First-principles data

Q: What does DFT-PBE give for orthorhombic Ca₂Fe₃Ge₂ (Pmma)?
A: The volume is 18.9 Å3/atom.

Task: estimate the r²SCAN+D3(BJ) result for berndtite (SnS₂) (P3̄m1).
Answer: volume 22.9 Å3/atom

In experiments on AgCrS2 (R3m), the volume is 17.93 Å³/atom (4 K, diffraction).
Q: What does CHGNet 0.3.0 (machine-learned potential) give for trigonal AgCrS₂ (P3̄m1)?
A: The volume is 17.5 Å3/atom.

Task: estimate the DFT-PBE result for tetragonal HgPtBi (P4/nmm) (at 1.5 GPa).
Answer: volume 22.2 Å3/atom

Q: What does DFT-r2SCAN give for tetragonal ordered GeS₀.₂₅Se₀.₇₅ (P4/mmm)?
A: The volume is 21.4 Å3/atom.

Task: estimate the PET-OMat-S (machine-learned potential) result for cubic ordered Ge₂.₅Si₀.₅N₄ (F4̄3m) (uniaxial [111] strain of +3%).
Answer: volume 10.2 Å3/atom

As measured, Cu (Fm-3m) has a volume of 11.50 Å³/atom (diffraction).
Q: What does DFT-PBE give for Cu?
A: The volume is 11.8 Å3/atom.

Q: What does DFT (LDA) give for trigonal GeTi₂C₂Sn (P3m1)?
A: The volume is 16.0 Å3/atom.

In the lab, Pt (Fm-3m) shows a volume of 15.09 Å³/atom (diffraction).
Task: estimate the DFT-PBE result for Pt.
Answer: volume 15.6 Å3/atom

Q: What does PET-OMat-S+D3(BJ) (machine-learned potential) give for monoclinic In₆Ga₂Se₅S₃ (Pm) (-1.6% (001) biaxial strain)?
A: The volume is 26.5 Å3/atom.

Q: What does PET-MAD-S 1.6 (machine-learned potential) give for trigonal AuCuSn₂ (P3̄m1) (uniaxial [11̄00] strain of -3%)?
A: The volume is 20.5 Å3/atom.

Task: estimate the DFT-PBE result for rhombohedral Ru₂Cu₅Al₅ (R3).
Answer: volume 13.6 Å3/atom